When Li substituting for Ag in Au$_3$Ag (space group Cmmm) (sublattice concentration 1/8) is calculated with HSE06 hybrid DFT, the substitution energy E$_{sub}$ is -1.0 eV. When N_O (site 2 of 3) in CsTaP₂O₈ (space group C2/m) (1 in every 24 substituted) is calculated with r2SCAN meta-GGA, the substitution energy E$_{sub}$ is 5.5 eV. When Nb substituting for V (site 3 of 3) in V5S8 (space group C2/m) (1 in 10) is calculated with DFT (PBEsol), the lattice parameter a is 11.15 Å, the unit cell dimension b is 6.538 Å, the length of lattice vector c is 7.776 Å, the average distance from the dopant site to its 6 nearest neighbors is 2.445 Å and the relative change in volume per atom is 1.449 %. When RhCo3 (space group Pm-3m) is calculated with DFT (PBEsol), the net magnetization is 1.4 μ_B/atom. When Sc substituting for Ni in B2 NiAl (space group Pm-3m) (1 in 16) is calculated with r2SCAN+rVV10, the DOS within ~0.4 eV of E$_F$ is 0.476 states/eV per atom. When NaLiZnSe₂ (001) (space group C2/m) (7.9-Å-thick slab) is calculated with HSE06 hybrid DFT, the E$_{vac}$ − E$_{VBM}$ is 5.1 eV. We ran r2SCAN+D3(BJ)-ATM on a 2D slab of ZrGeSeTe$_3$ (space group Cmc2$_1$) (N = 2 layers) and found that its E$_{vac}$ − E$_{VBM}$ is 4.9 eV. When Ga substituting for Ni in CuAl2-type Ta$_2$Ni (space group I4/mcm) (sublattice concentration 1/8) is calculated with HSE06 hybrid DFT (remark: doubtful: it includes the strain energy of another functional's geometry), the substitution energy E$_{sub}$ is -0.1 eV. When Cr substituting for Sn in Cd$_2$SnSe$_4$ (space group I-4) (sublattice concentration 1/5) is calculated with DFT (PBEsol), the cell spin magnetic moment is 2 μ_B and the largest atomic spin magnetic moment is 1.942 μ_B. We ran PET-MAD-S 1.6 (machine-learned potential) on Zn2ZrF8 (space group C2/m) and found that its B$_0$ is 70 GPa. We ran r2SCAN meta-GGA on Y substituting for Sc in ScBiO4 (space group Cmmm) (1 in 4) and found that its lattice parameter a is 6.788 Å, its unit cell dimension b is 7.080 Å, its length of lattice vector c is 3.311 Å, its average distance from the dopant site to its 6 nearest neighbors is 2.225 Å and its relative change in volume per atom is 2.940 %. We ran rev-vdW-DF2 on Bi substituting for Au in Pd$_2$AuSe$_3$ (space group P-3m1) (sublattice concentration 1/6) and found that its DOS within ~0.4 eV of E$_F$ is 0.282 states/eV per atom. When Cu$_2$GeSeTe$_2$ (space group Imm2) is calculated with r2SCAN meta-GGA, the volume is 25 Å³/atom. We ran r2SCAN meta-GGA on Zn substituting for Ga (site 2 of 3) in MnGa$_6$ (space group Cmcm) (sublattice concentration 1/24) and found that its lattice parameter a is 7.486 Å, its unit cell dimension b is 6.482 Å, its length of lattice vector c is 8.864 Å, its average distance from the dopant site to its 11 nearest neighbors is 2.748 Å and its relative change in volume per atom is -0.378 %. We ran r2SCAN meta-GGA on Si substituting for Al in AuAl (space group I4/mcm) (sublattice concentration 1/16) and found that its DOS within ~0.4 eV of E$_F$ is 0.243 states/eV per atom. We ran HISS on Y$_5$CuGa$_4$(101) surface (space group P4/mmm) (thickness t = 6.8 Å) and found that its theoretical band gap is 0.0 eV. We ran r2SCAN+rVV10 on Ni substituting for Ir (next to 12 Ir) in RuIr7 (space group Fm-3m) (1 in 28) and found that its substitution energy E$_{sub}$ is 0.2 eV. When BaVF$_6$(11-20) surface (space group R-3m) (thickness t = 3.7 Å) is calculated with HISS, the largest atomic spin magnetic moment is 0.838 μ_B. We ran DFT-LDA on Ta3Mo5 (space group Im-3m) (remark: doubtful: it includes the strain energy of another functional's geometry) and found that its heat of formation is -0.1 eV per atom. When Au substituting for Pd in PdNi$_3$GeSi (space group P3m1) (sublattice concentration 1/6) is calculated with r2SCAN+rVV10, the DOS within ~0.4 eV of E$_F$ is 0.473 states/eV per atom. We ran r2SCAN+D3(BJ) on a 2D slab of HfZrV$_2$Se$_8$ (space group C2/m) (N = 2 layers) and found that its cleavage energy E$_{cl}$ is 0.4 J m-2. When a (11-20) surface slab of Sr$_2$AsI (around 9 Å in thickness, indices relative to the ordered structure's axes, outermost As exchanged for N) is calculated with HSEsol, the theoretical minimum direct band gap is 1.611 eV. When Ta4Ir5Zn (space group P4/mmm) is calculated with r2SCAN meta-GGA, the DOS within ~0.4 eV of E$_F$ is 0.682 states/eV per atom. We ran r2SCAN meta-GGA on the neutral Sc vacancy in Sc$_6$ReO$_{12}$ (space group R-3) (supercell of 38 atoms) (remark: doubtful: the cell isn't fully relaxed) and found that its theoretical widest DOS gap near the Fermi level E$_F$ is 1.565 eV and its theoretical HOMO-LUMO energy gap ΔE$_{HL}$ is 0.464 eV. When a (101) surface slab of Rh$_5$Zn (approximately 10 Å thick, {331} in cubic notation) is calculated with HSE06 hybrid DFT, the DOS within ~0.2 eV of E$_F$ is 0.804 states/eV per atom. We ran PBEsol+DMFT on Co$_3$Ru$_3$Ge$_2$Si (space group P-62m) and found that its largest persistent d-electron local moment in the paramagnet is 0.947 μ_B, its maximum equal-time d-shell moment is 1.633 μ_B and its quasiparticle mass renormalisation is 2.175. When Ru2PdNiSi4 (space group Pm) is calculated with HSE06 hybrid DFT, the theoretical band gap is 0.0 eV. When Ruddlesden-Popper Sr$_2$TiO$_4$ is calculated with mBEEF, the theoretical widest DOS gap near the Fermi level E$_F$ is 2.489 eV and the theoretical HOMO-LUMO energy gap ΔE$_{HL}$ is 2.489 eV. Experimentally, it has a band gap of 3.52 eV (powder, 295 K, diffuse reflectance). When TiNbGe (space group I4/mmm) is calculated with DFT (PBEsol), the volume is 17 Å³/atom. We ran MACE-MPA-0+D3(BJ) (machine-learned potential) on a neutral N vacancy (next to 1 Ga and 3 Si) in Zn3Ga2Si3N8 (space group Cmm2) (32-atom cell, from the pure elements) and found that its formation energy is 4.2 eV. We ran r2SCAN meta-GGA on Sn$_2$Ge$_2$BSi$_7$ (space group Cm) (large pair separation) (remark: doubtful: the reference from which the result counts may be unsound) and found that its energy of the pair relative to the two isolated defects is -0.180 eV. When a 2D slab of Ta$_2$Se (space group P4/nmm) (1L nanosheet) is calculated with r2SCAN+D3(BJ)+SOC (remark: doubtful: it includes the strain energy of another functional's geometry), the heat of formation is -0.5 eV per atom.